Simulation summary

Al5P2As3 (100) (space group I-4m2, #119), d_slab = 4.0 Å by HSE06 => ionization energy 6.2 eV
matlockite-type SrFBr (100) (space group P4/nmm, #129), d_slab = 8.4 Å by PBE => ionization energy 6.1 eV
BAlN2 (11-20) (space group P3m1, #156), d_slab = 4.3 Å by MS2 => ionization energy 5.0 eV
InGa2N3 (010) (space group Cm, #8), d_slab = 10.0 Å by PBE => ionization energy 5.3 eV
MgZnO2 (11-20) (space group P3m1, #156), d_slab = 6.6 Å by revPBE => ionization energy 5.6 eV
AgTlSe (010) (space group Pnma, #62), d_slab = 11.5 Å by PBE0@PBE => ionization energy 5.6 eV
alpha-quartz SiO2 (0001) (space group P3221, #154), d_slab = 9.1 Å by HSE06@PBE => ionization energy 9.7 eV; vs experiment: SiO2 (amorphous): ionisation energy 9.4 eV
cassiterite (SnO2), (110) surface plane, d_slab = 10.1 Å by RPBE => ionization energy 7.1 eV; vs experiment: SnO2 (rutile, P42/mnm): ionisation energy 8.5 eV
BiSbS3 (space group Cm, #8), 2D form, 1-layer-thick film by HSE06@PBE (remark: doubtful) => ionization energy 6.4 eV
2H-SnS2 (space group P-3m1), sheet, 2 layers by HSE06 => ionization energy 7.3 eV; vs experiment: SnS2 (P-3m1): ionisation energy 6.44 eV (single crystal, 300 K, slight surface contamination, possible band bending, XPS)
SnGeSe2, sheet by HSE06@PBE => ionization energy 4.6 eV
Hf2ZrSeS5, neutral Hf-on-Zr antisite in a sheet, 36-atom cell by PBEsol => ionization energy 6.2 eV